DFT results

YGeS [I4/mmm, tetragonal]; r²SCAN; volume 21 Å³/atom
ScBiSb2S6 [Cm, monoclinic]; PET-MAD-S 1.6+D3(BJ) (machine-learned potential); volume 23 Å³/atom
In2TeSe [P2/m]; PET-MAD-S 1.6+D3(BJ) (machine-learned potential); volume 32 Å³/atom
Nb6Mo [C2/m]; GGA-PBEsol; volume 17 Å³/atom
Sr6N2BiSb [Fm-3m, cubic]; r²SCAN; volume 28 Å³/atom
Al8SiCN4S2 [Amm2, orthorhombic]; r²SCAN; volume 14 Å³/atom
Ba2Te2Se3S [Amm2, orthorhombic]; r²SCAN; volume 31 Å³/atom
CsNiI3 [P63/mmc, hexagonal]; GGA-PBEsol (remark: not the ground state); volume 36 Å³/atom; vs expt.: volume = 36.41 Å³/atom (100 K, diffraction)
AgAl4 [I4/mmm, tetragonal]; EAM (force field); volume 17 Å³/atom
Zr2Ga [I4/mcm, tetragonal]; GGA-PBEsol; volume 20 Å³/atom; vs expt.: volume = 20.39 Å³/atom (diffraction)
ScZr2Zn5 [I4/mmm, tetragonal]; PET-MAD-S 1.6 (machine-learned potential); volume 17 Å³/atom
Cd5HgTe6 [C2]; HSE; volume 35 Å³/atom
Li2TlMnBr6 [P-1, triclinic]; PET-OMat-S (machine-learned potential); volume 31 Å³/atom
MgCN2 [R-3m, rhombohedral]; MACE-MPA-0 (machine-learned potential); volume 12 Å³/atom
Cu2SiTe3 [Cm, monoclinic]; HSE; volume 26 Å³/atom
Ag3VS3Se [R3m]; r²SCAN; volume 27 Å³/atom
Cd3BPO7 [Cm, monoclinic]; GGA-PBEsol; volume 13 Å³/atom
AsNbO4 [P-1, triclinic]; SevenNet-0+D3(BJ) (machine-learned potential); volume 14 Å³/atom
In2GaTe3 [I4/mmm, tetragonal]; MACE-MPA-0 (machine-learned potential); volume 29 Å³/atom
Ba2CuAuO4 [P4/mmm]; GGA-PBEsol; volume 17 Å³/atom
CaZrV2O8 [I-4m2, tetragonal]; GGA-PBEsol; volume 12 Å³/atom
Ni5In3Sn2 [Cmcm, orthorhombic]; PET-OMat-S (machine-learned potential); volume 16 Å³/atom
Li4Sr4As3P [Pm, monoclinic]; PET-OMAD-S (machine-learned potential); volume 22 Å³/atom
NbPtSi [Pnma, orthorhombic]; r²SCAN; volume 15 Å³/atom; vs expt.: volume = 15.00 Å³/atom (diffraction)